Within r2SCAN+rVV10, monoclinic MgMnO₂ (C2/m) (remark: doubtful) is found to have a hole mass (harmonic mean over directions) of 1.781 m_e.

trigonal Cd₂HgZnS₄ (P3m1) was studied in PBE+D3(BJ), where its hole mass (harmonic mean over directions) equals 0.266 m_e.

GaAl3S6 (R-3) was studied in HSE06@PBE, where its calculated smallest direct gap equals 2.300 eV.

Within PBEsol, tetragonal HfWO₄ (P4/mmm) (+2% equibiaxial strain in (110)) is found to have a volume of 10.4 Å³ per atom.

PtNiSi2 (Pmc21) (-2% biaxial strain in the (010) plane) was studied in PET-OMat-S (machine-learned potential), where its volume equals 13.4 Å³ per atom.

Within HSE06, an atomically thin sheet of ZrSnS₄ (uniaxial strain of +2% in the sheet plane, transverse to the shortest primitive vector) is found to have an ionization energy of 7.22 eV.

Within PET-OMAD-S (machine-learned potential), tetragonal Ga₂Al₂PAs₃ (P4̄m2) is found to have a volume of 22.2 Å³ per atom.

Within WC, trigonal NiCuAl (P3m1) is found to have a volume of 12.0 Å³ per atom.

Within PBE, beta-Ga₂O₃ (C2/m) (under uniaxial strain of -1% in the [010] direction) is found to have an energy relative to the unstrained cell of 0.935 meV/atom and a uniaxial stress, positive in tension of -2.539 GPa.

As measured, KNbO3 (P4mm) has a volume of 12.98 Å³/atom (diffraction). rhombohedral perovskite KNbO₃ was studied in PET-OMAD-S (machine-learned potential), where its volume equals 12.9 Å³ per atom.

Within PW91, orthorhombic Pd₂Zn (Cmcm) (at p = 8 GPa) is found to have a calculated band gap of 0.00 eV.

As measured, unstrained SiO2 (P41212) has a highest zone-centre phonon of 1196 cm⁻¹ (powder, infrared spectroscopy). Within PBEsol, α-cristobalite SiO2 (P41212) (-1.2% uniaxial strain along [100]) (remark: without LO-TO splitting) is found to have a highest zone-center phonon of 1186 cm⁻¹.

Within PBE, cubic Mn₃Ga (Fm3̄m) (remark: not the ground state; doubtful) is found to have a density of states within about 0.2 eV of the Fermi level of 1.065 states/eV per atom and a spin polarisation near the Fermi level of -28.53 %.

tetragonal W₆PtAl (P4̄m2) was studied in PET-OMat-S (machine-learned potential), where its volume equals 15.9 Å³ per atom.

In the lab, Y2O3 (Ia-3) shows a volume of 14.87 Å³/atom (diffraction). cubic Y₂O₃ was studied in r2SCAN+D3(BJ), where its volume equals 14.8 Å³ per atom.

rhombohedral NaGaSeTe (R3m) was studied in PBE+D3(BJ) (remark: doubtful), where its volume equals 30.1 Å³ per atom.

Within LDA, trigonal Al₂S₃ (P3̄m1) is found to have a volume of 18.0 Å³ per atom.

Sc2Sn2O7 (Fd-3m) was studied in MACE-MPA-0 (machine-learned potential) (remark: without LO-TO splitting), where its highest zone-center phonon equals 751 cm⁻¹.

hexagonal In₂VCS (P6̄m2) was studied in PET-OMat-S (machine-learned potential), where its lowest optical phonon at the zone centre (negative if imaginary) equals 23.78 cm⁻¹.

Within PBE+U, monoclinic HoGdPt₂Ge₄ (C2/m) is found to have a lattice constant a of 17.02 Å, a lattice constant b of 8.817 Å, a lattice constant c of 4.369 Å and a β of the conventional cell of 104.9 °.

Within PBE+D3(BJ), WTaS2Se2 (P-3m1) is found to have a density of states within about 0.4 eV of the Fermi level of 0.327 states/eV per atom.

Within PBE, rhombohedral Ge₅SiC₂ (R3m) (+1% equibiaxial strain in (0001)) is found to have a volume of 17.8 Å³ per atom.

Within RPBE, trigonal TiSiC₂ (P3m1) (-2.4% equibiaxial strain in (0001)) (remark: doubtful) is found to have an electron effective mass of 0.41 electron masses.

tetragonal SrAl₂TiO₆ (P4/mmm) (cell parameters taken from SrAl₂ZrO₆) was studied in PBE, where its calculated band gap equals 0.38 eV.

Within SevenNet-0 (machine-learned potential), tetragonal Al₂O₂Se (I4/mmm) (remark: without LO-TO splitting) is found to have a highest zone-center phonon of 711 cm⁻¹.

SrLa2ZrO6 (P21/c) was studied in PBE (remark: doubtful: it includes the strain energy of another functional's geometry), where its formation energy equals -3.27 eV per atom.

Within HSE06, cubic MnN (Fm3̄m) is found to have a calculated band gap of 0.00 eV.

Within PET-OMat-S (machine-learned potential), GaInAsSb (Pmm2) (+1% uniaxial strain along [010]) is found to have an energy relative to the unstrained cell of 0.654 meV/atom and a uniaxial stress, positive in tension of 0.707 GPa.

Within MACE-MPA-0 (machine-learned potential), trigonal Al₆N₃P₂As (P3m1) is found to have a bulk modulus of 113 GPa.

Measurements on CrN (Pnma) find a bulk modulus of 243 GPa (zero-pressure modulus from compression). tetragonal CrN (I4/mmm) was studied in PBEsol, where its bulk modulus equals 276 GPa.

Experimentally, LiInTe2 (tetragonal, I-42d) has a band gap of 1.5 eV (direct). Within PW91, trigonal LiInTe₂ (P3m1) is found to have a calculated band gap of 0.00 eV.

Within r²SCAN, tetragonal Pb₂TiHfO₆ (I4mm) (remark: doubtful: it includes the strain energy of another functional's geometry) is found to have a formation energy of -2.73 eV per atom.